vdW-DF-cx+U gives Cd4Zn2S5Te in P3m1 a theoretical Eg of 0.3 eV.

SevenNet-l3i5 (machine-learned potential) predicts that MnSi2 in I4/mmm (remark: doubtful: it relaxed to a cell whose proportions differ from the given one's by over 8%) has an E_f of -0.4 eV/atom.

RPBE gives ZrMoS4 in P-6m2 (remark: doubtful) a D(E) averaged from about 0.2 eV below to about 0.2 eV above EF of 0.169 states/eV per atom.

r2SCAN predicts that In2PBr in P-6m2 has a theoretical direct band gap of 0.775 eV.

MEAM (force field) gives B2 FeAl (-2% biaxial strain parallel to (001)) an E_strain of 2.779 meV/atom and a direction-averaged in-plane stress σip (positive for tension) of -1.630 GPa.

PBEsol gives Li2CSe3 in P63/mcm a D(E) averaged from about 0.4 eV below to about 0.4 eV above EF of 0.193 states/eV per atom.

PBEsol predicts that MnFeCo6 in P4/mmm (remark: doubtful) has a volume per atom of 10 Å³ per atom.

PBE+D3(BJ) gives 3R-MoSe2 (+1% biaxial strain parallel to (0001)) (remark: without LO-TO splitting) a top zone-centre optical mode of 343 cm⁻¹. When MoSe2 (bilayer, P63/mmc) is measured, the highest zone-centre phonon is 354 cm⁻¹ (few layers, 2 layers, 4 K, near-resonant Raman).